First-principles data

* tetragonal MgMnCoPt (space group P-42m), +2% biaxial strain in the (100) plane: DFT-HSE06 (remark: doubtful: the cells may be in different spin or electronic states, so their differences needn't come from the stated change) magnetic moment 1.51 μB/atom
* AuAgCl6 (space group P312), +0.75% biaxial strain in the (0001) plane: SCAN+rVV10 calculated smallest direct gap 0.692 eV
* hexagonal Ta2Nb2MoP5 (space group P-6m2), P-6m2 order with 20% unlike pairs: PET-OMAD-S (machine-learned potential) shear modulus (Hill average) 107.4 GPa, Young's modulus (Hill average) 271.2 GPa, elastic constant C11 259.6 GPa, elastic constant C12 115.2 GPa, elastic constant C13 158.6 GPa, elastic constant C33 388.1 GPa
* trigonal HfZr3Ti3Ga (space group P3m1): SOGGA density of states within about 0.4 eV of the Fermi level 1.050 states/eV per atom
* hexagonal Cd4Pd2GaAl (space group P-6m2): DFT-HSE06 (remark: doubtful: it includes the strain energy of another functional's geometry) formation energy -0.42 eV/atom
* CuAlS2 (space group P63/mmc): WC calculated smallest direct gap 1.576 eV [experiment: CuAlS2 (chalcopyrite, I-42d): band gap 3.49 eV (300 K, direct, electroreflectance)]
* trigonal CrW3C2N2 (space group P3m1): RPA@r2SCAN formation energy -0.19 eV/atom
* hexagonal Zr4C2AsSe (space group P-6m2): GAM formation energy -0.55 eV/atom
* tetragonal YTaO4 (space group P-4m2), at 10 GPa: DFT-r2SCAN (remark: doubtful: two programs disagree under PBEsol) hole mass (harmonic mean over directions) 1.372 m_e
* rhombohedral In6WO12 (space group R-3), -0.75% biaxial strain in the (11-20) plane: DFT-HSE06 volume 12.2 Å³/atom [experiment: unstrained In6WO12 (R-3): volume 12.19 Å³/atom (diffraction)]
* hexagonal TiBi (space group P63/mmc), started as P63/mmc: OFR2 density of states within about 0.2 eV of the Fermi level 0.920 states/eV per atom, energy relative to the CsCl type structure -142.6 meV/atom
* zinc-blende BP (space group F-43m): DFT-r2SCAN density 2.982 g/cm³, mean distance to the nearest neighbour 1.962 Å, lattice constant a 4.532 Å, mean distance from the P site to its 4 nearest neighbours 1.962 Å [experiment: density 2.97 g/cm³ (cubic), a = 4.538 Å (zinc blende, single crystal, 100 K, single-crystal XRD)]
* C8H6Se2 (space group P21/c), at 1 GPa: B1WC calculated smallest direct gap 3.469 eV
* L12 Pd3Au: DFT-PBEsol lowest optical phonon at the zone centre (negative if imaginary) 129.2 cm⁻¹
* monoclinic Al3Cu7 (space group Cm): PET-OMat-S (machine-learned potential) lowest optical phonon at the zone centre (negative if imaginary) 64.16 cm⁻¹
* tetragonal Sr2Ni3ZnGa4 (space group P-4m2): DFT-r2SCAN elastic constant C33 96.73 GPa, elastic constant C44 35.74 GPa, Poisson's ratio (Hill average) 0.356, longitudinal speed of sound in a polycrystal 4.245 km/s, transverse speed of sound in a polycrystal 2.007 km/s, elastic Debye temperature 255.6 K